Computed values

Formula	Symmetry	Case	Method	Remark	Result	measured
Ag$_{3}$Li	I4/mmm, No. 139	(001)-plane biaxial strain: +1.5%	revPBE+D3(BJ)	-	theoretical band gap 0.00 eV	-
Al$_{6}$C$_{5}$	C2/m, No. 12	-	DFT (PBEsol)	-	mean distance from the Al site to its 5 nearest neighbours 2.109 Å	-
AgAuO	Cmme, No. 67	ε_[100] = +1.6%, uniaxial	PET-OMAD-S (machine-learned potential)	-	volume 17.1 Å³ per atom	-
ilmenite-type MnSnO3	R-3	-	DFT (r2SCAN)	-	magnetic moment 0.00 μB per atom	-
Sb2Te3	R-3m	-1.5% biaxial strain in the (0001) plane, other dimensions held	PBE+D3(BJ)	without LO-TO splitting	highest zone-center phonon 173 cm⁻¹	unstrained Sb2Te3 (rhombohedral, R-3m): highest zone-centre phonon = 165 cm⁻¹ (Raman spectroscopy)
SnZrGe2	P3m1	-	PET-OMAD-S (machine-learned potential)	-	bulk modulus 68 GPa	-
C$_{4}$Hf$_{2}$WZr	C2/m, No. 12	(100)-plane biaxial strain: -1.5%	DFT (r2SCAN)	-	lattice constant a 10.82 Å; lattice constant b 3.181 Å; lattice constant c 5.506 Å; density 12.09 g/cm³; mean distance to the nearest neighbour 2.238 Å; shortest distance from Zr to its first shell of neighbours 2.286 Å	-
Heusler Co$_{2}$GeMn	-	-	LDA (VWN)	-	density of states within about 0.2 eV of the Fermi level 0.344 states/eV per atom; mean Fermi velocity 4.787 10⁵ m/s; spin polarisation near the Fermi level 89.10 %; largest spin moment on one atom 2.957 μB	ordered moment = 3.61 μB (for Mn, spin moment, neutron scattering)
CeLaRu$_{4}$	F$\bar{4}$3m, No. 216	pressure: 12 GPa	DFT (PBEsol)	doubtful	density of states within about 0.2 eV of the Fermi level 0.884 states/eV per atom	-
Lu2GaScO6	P-6m2	-	DFT (LDA)	-	formation energy -3.49 eV per atom	-
BaGa$_{2}$O$_{6}$Zr	P4/mmm, No. 123	-	DFT (r2SCAN)	-	hole mass (harmonic mean over directions) 1.180 m_e	-
NaLaZr2O6	P4/mmm	-	DFT (PBEsol)	doubtful	electron effective mass 0.58 electron masses	-